Calculated properties

SrCd$_3$Al$_2$ (space group P6/mmm) / SevenNet-0 (machine-learned potential) / volume 24.2 Å³ per atom
elemental selenium (space group Cmme), at 6 GPa / HSE06+D3(BJ) / volume 19.6 Å³ per atom [lab value: Se (P21/c) at ambient pressure: volume = 29.81 Å³/atom (299 K, diffraction)]
Nb$_3$Se$_2$ (space group I4/mmm), +1% biaxial strain parallel to (001) / r2SCAN+D3(BJ) / volume 19.5 Å³ per atom
cobalt metal (space group R$\bar{3}$m) / BEEF-vdW / volume 11.0 Å³ per atom [lab value: Co (Fm-3m): volume = 11.17 Å³/atom (diffraction)]
NbCrMo$_2$C$_2$N$_2$ (space group P$\bar{3}$m1), -1.5% [11$\bar{2}$0] uniaxial strain / PET-OMat-S (machine-learned potential) / volume 10.0 Å³ per atom
Hf$_2$TeSe (space group P$\bar{6}$m2) / BEEF-vdW / volume 21.4 Å³ per atom
TaMoSSe$_3$ (space group P$\bar{3}$m1), at 8 GPa / vdW-DF2 / volume 20.5 Å³ per atom
L12 FePd$_3$, at 5 GPa / PBEsol / volume 13.7 Å³ per atom
C$_{10}$H$_{10}$Cl$_4$N$_2$Pt (space group C2/m), at 1.5 GPa / r2SCAN+D3(BJ) / volume 10.7 Å³ per atom [lab value: C10H10Cl4N2Pt (C2/m) at ambient pressure: volume = 11.74 Å³/atom (173 K, diffraction)]
Ti3Pd2PtGe2Si (space group Amm2) / PET-OMat-S (machine-learned potential) / volume 15.5 Å³ per atom
CaNi$_2$As$_2$ (space group P4/nmm), -1.5% biaxial strain parallel to (001) / r²SCAN / volume 16.0 Å³ per atom
ScCr$_4$C$_4$ (space group I4/m), -0.5% [110] uniaxial strain / PET-OMat-S (machine-learned potential) / volume 10.2 Å³ per atom
Zn$_4$Sn$_3$SiP$_8$ (space group C2), -1.2% biaxial strain parallel to (001) / PET-MAD-S 1.6 (machine-learned potential) / volume 21.3 Å³ per atom
WRu$_5$Al$_4$ (space group P4/mmm) / PET-OMAD-S (machine-learned potential) / volume 13.5 Å³ per atom
Ca$_2$CrP$_3$ (space group P$\bar{1}$) / PET-OMAD-S (machine-learned potential) / volume 19.0 Å³ per atom
TiMo$_5$ (space group P$\bar{3}$m1) / PET-OMAD-S (machine-learned potential) / volume 15.3 Å³ per atom
Ag$_2$Cu$_7$ (space group P$\bar{3}$1m) / r²SCAN / volume 12.9 Å³ per atom
FeNi$_4$Zn$_3$ (space group P4/mmm) / PBEsol / volume 11.3 Å³ per atom
Ba$_6$MgPbO$_2$ (space group Fm$\bar{3}$m), -1% biaxial strain parallel to (001) / PBEsol / volume 32.0 Å³ per atom
Li$_4$CoSn$_2$S$_7$ (space group C2) / r²SCAN / volume 21.5 Å³ per atom
Au8In (space group I4/mmm) / r²SCAN / volume 17.9 Å³ per atom
ZnAuSb (space group P6$_3$mc), -1.5% biaxial strain parallel to (0001) / PBEsol / volume 21.1 Å³ per atom
zinc tungsten oxide (space group Pnc2) / PBEsol / volume 11.0 Å³ per atom [lab value: ZnWO4 (P2/c): volume = 11.07 Å³/atom (293 K, diffraction)]
Mg$_2$ZnHgSe$_4$ (space group Cm) / BEEF-vdW / volume 27.4 Å³ per atom
21H-SiC (space group P3m1), -1% biaxial strain in the (0001) plane / HSE06 / volume 10.1 Å³ per atom [lab value: unstrained SiC (24-layer polytype, R3m): volume = 10.37 Å³/atom (diffraction)]
TaAg$_8$ (space group I4/mmm), at 6 GPa / PBEsol / volume 16.2 Å³ per atom
Hf$_3$TiRh$_4$Si$_4$ (space group Cc) / PBEsol / volume 15.1 Å³ per atom
Mn5Ir4 (space group I4/mmm), at 12 GPa / PBEsol (remark: not the ground state) / volume 11.8 Å³ per atom
Cs$_3$H$_2$F (space group I4/mmm) / HSE06 / volume 30.6 Å³ per atom
zinc telluride (space group R3m) / PET-MAD-S 1.6+D3(BJ) (machine-learned potential) / volume 28.0 Å³ per atom [lab value: ZnTe (F-43m): volume = 28.08 Å³/atom (diffraction)]
Na3TaSe4 (space group I-42m) / r²SCAN / volume 32.0 Å³ per atom
Ag$_4$CuCl$_5$ (space group R3m) / MACE-MPA-0 (machine-learned potential) / volume 26.1 Å³ per atom